DFT results

According to RPBE-D3(0) on r²SCAN+rVV10 geometries, one H2 molecule on free-standing monolayer h-BN with a ten-atom hole (two fused rings) whose 8 rim atoms each carry one H (the relaxed defect's two sides differ, and one is called the upper) (remark: r2SCAN+rVV10 missed its lab check on the few such cases measured; partly strain, at r2SCAN+rVV10's lattice constant; only a gas that has settled in a well meets a barrier) has an energy of the penetration transition state with respect to the free gas of -0.062 eV.
At the r²SCAN+rVV10 level, one H2O molecule in amorphous Ga2O3 (at one cell's lowest site, centred 2.24 Å from the nearest atom of the undisturbed glass, closest contact H to O 1.68 Å, at rest) (remark: a learned potential made the glass; for the intact gas, which may also react with the glass) shows a 7th highest harmonic vibrational wavenumber of the guest in the rigid glass of 290 cm-1, a 8th highest harmonic vibrational wavenumber of the guest in the rigid glass of 280 cm-1 and a 9th highest harmonic vibrational wavenumber of the guest in the rigid glass of 220 cm-1.
According to rev-vdW-DF2, dicobalt hexacarbonyl tert-butylacetylene adsorbed on bare Ir(111) (0.63 intact molecules per nm²) (remark: at best metastable, as a reacted form is lower in r2SCAN+rVV10) has a shortest C_ads–Ir_surf bond distance of 2.06 Å.
At the HSE06 level, a N atom occupying an O lattice site (NO) in tetragonal GeO2 (charge +2, spin 1/2, about C1 symmetry, nucleus: Ge with 5 O at 1.76 to 2.18 Å and 1 N at 1.86 Å, 1.86 Å from the atom with the most spin) (remark: this charge is never the stable one; the isotropic part lacks core polarization) shows a ⁷³Ge hyperfine principal value A1 (ordered by increasing magnitude) of 14.9 MHz, an intermediate-magnitude principal value of the ⁷³Ge hyperfine tensor of 15.2 MHz and a ⁷³Ge A-tensor eigenvalue of largest magnitude of 15.5 MHz.
At the HSE06 on r²SCAN geometries level, a Zn atom (bonded to 4 O at 1.93 to 2.00 Å) in underdense amorphous InGaZnO4 of density 4.75 g/cm³ (non-defective cell, melt-quench realization 1) (remark: such values missed their lab check; a learned potential made the glass) shows a ⁶⁷Zn quadrupole coupling constant (C_Q) of 35.2 MHz.
According to r2SCAN, SiO2 (space group P3_121, trigonal) (low-quartz structure, equal triaxial tension, σ1 = σ2 = σ3) (remark: the structure may change to another form before the highest stress) has a lowest acoustic tensor eigenvalue ρv² at 18% average linear strain of 49.9 GPa.
According to LAK, F on O's site in a stack of amorphous HfO2 between TiN(001) electrodes (4.5 Å from the electrode's outer plane at interface 1, in the amorphous HfO2, at a site bonded to 3 Hf, 8.6×10¹³ per cm²) (remark: one site in one model) has a defect charge state with EF aligned to the electrode Fermi level of 1 e, a Bader electron transfer from the defect to the electrode of 0.52 and a Bader charge of the F atom of -0.81 e.
According to ωB97M-V/SMD//B3LYP-D4, the first intermediate in the aqueous cleavage of the Si-O bond of Si(OH)3-OSi(OH)3 (a cluster model of SiO2) by H2O2 (keeping its O-O bond) (3 further explicit waters, etchant at 1 mol/L, associative path; at this point: adduct) has a Wiberg bond index of the Si–O bond to the leaving group of 0.65, an intrinsic atomic orbital partial charge on the central silicon atom of 1.87 e and an IAO partial charge of the leaving oxygen atom of -1.03 e.
According to r²SCAN with HSE06 band edges, C on B's site in cubic BAs (space group F-43m) (remark: a further charge may be stable; this method missed its lab check) has a highest stable charge state of 1 e and a q_min (lowest stable charge state) of 0.00 e.
At the HSE06 + Boltzmann transport with a constant mean free path level, LuNiSi2 (space group Cmcm) (r2SCAN structure, axes a < c < b) (remark: the same calculation in r2SCAN missed its lab check) shows an apparent Hall density at T = 295 K based on the magnitude of the average RH of 3.41 ×10²² cm⁻³ and a μ_Hall/ℓ (T = 295 K, MFP ℓ in nm) of 1.27 cm²/(V s).
At the r2SCAN level, the B-H pair (B_Al–H_i) in wurtzite AlN (space group P6_3mc, hexagonal) (charge +1, Cs symmetry, atom: the defect's H, with 1 N as neighbours) shows an on-site force constant along the stiffest axis (all other atoms fixed) of 43.5 eV/Å², an on-site IFC (intermediate axis, other atoms fixed) of 1.66 eV/Å², an on-site IFC (softest axis, other atoms fixed) of 1.33 eV/Å² and a harmonic ZPE(H) − ZPE(D) of 82 meV.
According to PBEsol on rescaled r²SCAN geometries, a free-standing 0.63 nm thick (100) film of Mo (space group Im-3m) (4 atomic layers, 300 K, current along [001]) (remark: not checked against measurements; functionals differ widely on its moments) has a ballistic conductance divided by width (Gb/W) of 11.2 G₀/nm, a Sharvin conductance per unit area of 1.39 ×10¹⁵ S/m², a ballistic G/A as a fraction of the bulk value of 1.06 and an electrical conductivity normalized to the bulk value for the same constant relaxation time of 0.522.
At the PBEsol level, layered hexagonal (held flat) Al0.75Sc0.25N with Ti on 12.5% of the cation sites and compensating vacancies on 4.17% of the cation sites (stress-free, one quasi-random Al28Sc12Ti6N48 cell) (remark: not checked against measurements) shows an a lattice parameter of 3.423 Å and a cell length c of 4.264 Å.
At the ωB97M-V//ωB97X-D3(BJ) level, the gas-phase dissociative electron attachment e⁻ + ZrCpBr3 → ZrBr3 + Cp⁻ (remark: not checked against measurements) shows an Eth (thermochemical, 0 K) of 2.47 eV.
At the LAK ΔSCF on r²SCAN geometries level, a Zn atom (neighbours O at 1.95, 1.96 and 1.97 Å; H at 1.64 Å; nearest metal Zn at 2.77 Å; 1.64 Å from the defect) at interstitial H (charge -1; as H on metal; nearest metals Zn at 1.6 Å, Zn at 1.7 Å, Ga at 2.3 Å, Zn at 2.9 Å and Zn at 3.0 Å) in amorphous In-Ga-Zn oxide (In:Ga:Zn = 1:3:6) (remark: not checked against measurements; a learned potential made the glass; usually not the lowest form at this charge; without the cell's charged background, about 0.2 eV higher per unit of positive charge) shows a zinc 2p core-level binding energy minus its mean value in the film without defects of -0.31 eV.
At the r²SCAN+rVV10 level, ZrO2 (polar orthorhombic, No. 29) doped with Y and Ta on 6.25% and 6.25% of the cation sites respectively (mechanically free, single SQS configuration Zr28Y2Ta2O64, uniform polarization flip, spacer layers turn polar and polar layers turn into spacers) (remark: this method missed its lab check; another path to the same state is lower; real films switch at far lower fields) shows an Ec (intrinsic, max. path slope, forward) of 13.3 MV/cm and an intrinsic coercive field from the maximum slope of the switching path, backward of 14.4 MV/cm.
According to r²SCAN+rVV10, CF3COOH adsorbed on clean (0001) surface of ruthenium (lateral cell area: 1.01 nm²) has an adsorption energy for molecular (undissociated) adsorption, negative if favourable of -1.41 eV.
At the r²SCAN+rVV10 level, Ti on Ag(100) in pseudomorphic registry (overlayer coverage Θ = 1 monolayer) shows a workfunction of 3.98 eV, a shortest bond from the contact layer to a substrate Ag atom of 2.86 Å, a net atomic charge from Bader analysis, per first-layer atom of 0.61 e, an abs(μ_spin) per atom (Hirshfeld, top layer) of 1.99 μB and a top-layer d-band center, εd − EF of 0.99 eV.
At the HSE06 level, an Al atom (bonded to 6 O at 1.84 to 2.03 Å; 6.1 Å into the amorphous Al2O3 from the interface) in a stack of Al2O3 on As-terminated GaAs(001) (remark: one small model of the interface) shows a q_Al (IAO, ground state) of 1.30 e.
According to RPBE//rev-vdW-DF2, Ru(chd)(CO)3 adsorbed on Al-terminated RuAl(100) (chd: 1,3-cyclohexadiene) (remark: the same calculation in rev-vdW-DF2 missed its lab check; an adsorbed state has a lower form, perhaps behind a barrier) has an energy of adsorption (negative = exothermic) of 0.28 eV and a ΔEf [Ru(s), CH4(g), H2O(g), H2(g) reference] of 13.27 eV.
According to RPBE, L12 ZrPt3 has a unit-cell parameter a of 4.069 Å. Experimentally, ZrPt3 (Pm-3m) has a = 3.99 Å (diffraction).
According to ωB97X-D3(BJ), gaseous PhCOOH⁻ (doublet, anion of: benzoic acid) has a q_Hirshfeld(OH group) of -0.09 e, a least positive Hirshfeld partial charge on a single carbon atom bearing no hydrogen of -0.12 e, a highest Hirshfeld net atomic charge on one carbon with no bonded hydrogen neighbours of 0.08 e, a q_Hirshfeld of the O atom not bonded to H of -0.41 e, a min. signed Hirshfeld charge on one CH unit of -0.14 e and a most positive Hirshfeld fragment charge of any CH unit of -0.06 e.
At the r2SCAN level, the Sigma 25 (710)[001] symmetric tilt CSL boundary in Fe (BCC) (remark: not checked against measurements; r2SCAN probably overstates its magnetism) shows a work of separation into two free surfaces of 3.80 J m⁻².
According to detailed balance with unit sticking on optB88-vdW//rev-vdW-DF2, Si2H6(ads) on Mo3Si(110) with Si termination (remark: the same calculation in rev-vdW-DF2 missed its lab check on binding energies; an adsorbate has partly split) has a log10 of the rate constant for desorption in s⁻¹ at 200 °C of 1.9, a log10 of the rate constant for desorption in s⁻¹ at 300 °C of 4.7 and a log10 of the rate constant for desorption in s⁻¹ at 400 °C of 6.6.